V$_{2}$NbMoO$_{8}$ (space group Cmmm) / PBE / cell parameter a: 6.631 angstrom / lattice constant b: 6.763 angstrom / ρ$_{calc}$: 5.329 g cm⁻³ / mean nearest-neighbour distance: 1.970 angstrom / distance from oxygen to the closest atom in its first coordination shell: 1.956 angstrom / longest O bond length in the first coordination shell: 2.037 angstrom
ordered W$_{0.875}$Mo$_{0.125}$ (space group P$\bar{4}$m2) / PET-MAD-S 1.6 (machine-learned potential) / enthalpy of formation: 0.1 eV/atom
10H-SiC (space group P3m1), +2.4% biaxial strain in the (0001) plane / PBEsol / strain perpendicular to the (0001) plane: -0.488 %
AgCl (space group P6$_{3}$mc) / B3PW91 / calculated E$_{g}$ (direct): 2.594 eV [observed: AgCl (phase not stated): smallest direct gap = 5.46 eV (4.2 K, exciton peak plus binding energy, optical absorption)]
CdPbSeTe (space group P3m1) / revPBE+D3(BJ) / volume per atom: 36 Å^3/atom
RuPtCu2Al8 (space group C222), -0.75% biaxial strain in the (001) plane / LDA / DOS near E$_{F}$ (about ±0.4 eV): 0.415 states/eV per atom / strain-induced change in total energy: 0.962 meV/atom / half-trace of the in-plane stress tensor (compression negative): -1.722 GPa
CuBr (space group Pa-3), at 4 GPa / GFN1-xTB (tight binding) / volume per atom: 21 Å^3/atom [observed: CuBr (F-43m) at ambient pressure: volume = 23.09 Å³/atom (diffraction)]
Cu3Mn (space group Pmmm), +3% biaxial strain in the (001) plane / PBEsol / calculated energy gap: 0.0 eV
RuCoNi$_{2}$Si$_{8}$ (space group P4mm), -1% (001) biaxial strain / PBE / strain perpendicular to the (001) plane: 1.226 %
W$_{3}$Mn$_{3}$B$_{4}$ (space group Amm2), uniaxial [001] strain of +3%, laterally clamped / PBEsol / calculated energy gap: 0.0 eV
W$_{3}$Tc (space group Pm$\bar{3}$n) / r2SCAN / volume per atom: 15 Å^3/atom
K$_{2}$TaNbO$_{6}$ (space group P4/mmm), +0.5% (110) biaxial strain / PET-MAD-S 1.6 (machine-learned potential) (remark: without LO-TO splitting) / highest optical phonon frequency at Γ: 717 cm^-1